Calculated properties

rhombohedral Al2 As2 Ca1 [No. 166] (sheared by +3.6% between the [11̄00] and [112̄0] axes) was studied in r2SCAN, where its energy relative to the unstrained structure equals 4.884 meV atom⁻¹ and its shear stress component equals 1.864 GPa.
Within PBEsol, chalcopyrite copper aluminum disulfide [No. 122] (-1% (110) biaxial strain) is found to have a calculated direct gap Eg,dir of 1.821 eV. In experiments on unstrained CuAlS2 (chalcopyrite, I-42d), the band gap is 3.35 eV.
trigonal Ge2 Si7 Sn3 [No. 156] (+2% (112̄0) biaxial strain) was studied in GFN1-xTB (tight binding), where its energy relative to the unstrained structure equals 7.586 meV atom⁻¹ and its avg. in-plane stress (+ = tension) equals 2.410 GPa.
Within PBEsol, monoclinic Mo3 Nb1 Ta1 Ti1 [No. 10] is found to have a mean atomic volume of 16 Å3/atom.
Within r2SCAN, CdCeCu2 [P63/mmc] is found to have a maximum local spin moment of 0.855 μB.
monoclinic Ga4 In2 Se1 Te5 [No. 8] (+3% (010) biaxial strain) was studied in HSE06+D3, where its calculated band gap equals 1.6 eV.
NpAu2Ge2 [I4/mmm] was studied in OFR2 (remark: not the ground state), where its calculated band gap equals 0.0 eV.
Within r2SCAN-L, cubic Li1 Ni1 Pd1 Sc1 [No. 216] (constrained to the MgScPdNi lattice) is found to have a magnetization M of 0.0 μ_B/atom.
monoclinic Ca1 Ir2 O6 Sr1 [No. 12] was studied in PBEsol (remark: doubtful), where its K0 equals 173 GPa.
Within PBEsol, orthorhombic Se1 Sn6 Te1 [No. 25] (+1.6% (010) biaxial strain) is found to have an avg. in-plane stress (+ = tension) of 1.895 GPa.
cubic Cs2 F6 K1 V1 [No. 225] was studied in LDA, where its magnetization M equals 0.2 μ_B/atom.
HfZr2Ni4Ge4 [Immm] (+1% uniaxial strain along [100], other dimensions held) was studied in PBEsol, where its calculated band gap equals 0.0 eV.
rhombohedral Cd1 Hg1 S2 [No. 160] (+0.75% (101̄0) biaxial strain) was studied in HSE06, where its c-axis length equals 20.57 Å, its ρ equals 6.044 g/cc, its average distance from each atom to its closest neighbor equals 2.559 Å, its min. S–1NN distance equals 2.553 Å, its maximum first-shell S–neighbour separation r_max equals 2.569 Å and its lattice strain perpendicular to the (101̄0) planes equals -0.795 %.
V6CoPd [Pm-3] was studied in SevenNet-l3i5 (machine-learned potential), where its wavenumber of the lowest-lying optical phonon at the Brillouin zone centre (negative if imaginary) equals 145.0 cm⁻¹.
Within HISS, Ni3Ag [Pmm2] (remark: doubtful: the cell isn't fully relaxed) is found to have a density of states within about 0.2 eV of the Fermi energy of 0.237 states/eV per atom, a near-EF spin polarization of -9.14 % and a maximum local spin moment of 1.060 μB.
Within LDA, ilmenite zinc metastannate is found to have a mean atomic volume of 11 Å3/atom.
Within r2SCAN, Zr2IrPt3Si4 [P-4m2] is found to have a ΔEf of -1.0 eV atom⁻¹.
monoclinic Cd2 Mg1 Te3 [No. 5] was studied in HISS+SOC, where its calculated direct gap Eg,dir equals 1.796 eV and its harmonic mean of the directional hole effective masses equals 0.385 m_e.
monoclinic C₁₆H₆F₄N₂O₂ [No. 14] (4 GPa) was studied in optPBE-vdW, where its electron effective mass m* equals 3.91 m_e.
Within r2SCAN, orthorhombic Al4 Ga2 Lu1 P7 [No. 44] (0.5 GPa) is found to have a mean atomic volume of 21 Å3/atom.
Within r2SCAN, tetragonal Ga1 K1 Se2 [No. 122] is found to have a harmonic mean of the directional hole effective masses of 0.613 m_e.
orthorhombic Fe1 Li1 Mg1 O3 [No. 44] ([001] axis strained uniaxially by -0.75%) was studied in PET-OMat-S (machine-learned potential), where its mean atomic volume equals 9 Å3/atom.
Within HSE06, Mg2PdH4 [I4/mmm] (remark: doubtful: it includes the strain energy of another functional's geometry) is found to have a ΔEf of -0.3 eV atom⁻¹.
Within RS-DDH, CaIrO3-type magnesium metagermanate is found to have a calculated band gap of 5.5 eV. As measured, MgGeO3 (Pbca) has an optical gap of 5.68 eV (polycrystal, 295 K, diffuse reflectance).
Within PET-OMat-S+D3(BJ) (machine-learned potential), orpiment (arsenic trisulfide) (+2% (010) biaxial strain) is found to have an energy relative to the unstrained structure of 4.567 meV atom⁻¹ and an avg. in-plane stress (+ = tension) of 1.573 GPa.
Within HSE06, CaPb2O5 [C2/c] is found to have a ρ of 7.145 g/cc, an average distance from each atom to its closest neighbor of 2.089 Å, a cell parameter a of 7.154 Å, a unit cell dimension b of 9.862 Å, a c-axis length of 7.715 Å and a β (conventional cell) of 114.1 deg.
orthorhombic Al3 Cd3 Ir2 Rh4 [No. 47] (constrained to the Ir₂Rh₄Al₃Ga₃ lattice) was studied in PBEsol, where its density of states within about 0.4 eV of the Fermi energy equals 0.336 states/eV per atom.
Within r2SCAN, rhombohedral Cr1 Fe5 Pt1 [No. 160] (remark: doubtful) is found to have a mean atomic volume of 13 Å3/atom.
rhombohedral Cd3 Hg2 S1 Se4 [No. 160] ([0001] axis strained uniaxially by +1%) was studied in r2SCAN, where its energy relative to the unstrained structure equals 0.474 meV atom⁻¹ and its longitudinal stress in uniaxial tension (+) or compression (−) equals 0.599 GPa.
Within PBEsol, rhombohedral Cr1 Ge1 Mn2 S6 [No. 146] is found to have a ΔEf of -0.5 eV atom⁻¹.
TaNbTi4Mo2 [P-4m2] was studied in PET-OMat-S (machine-learned potential), where its shear modulus (VRH average) equals 29.26 GPa, its Young's modulus (Voigt–Reuss–Hill average) equals 82.35 GPa, its single-crystal elastic constant C11 equals 187.4 GPa, its single-crystal elastic constant C12 equals 126.9 GPa, its single-crystal elastic constant C13 equals 128.5 GPa and its single-crystal elastic constant C33 equals 186.6 GPa.
Within r2SCAN, Au2CuTiTe4 [I-42m] is found to have a mean atomic volume of 29 Å3/atom.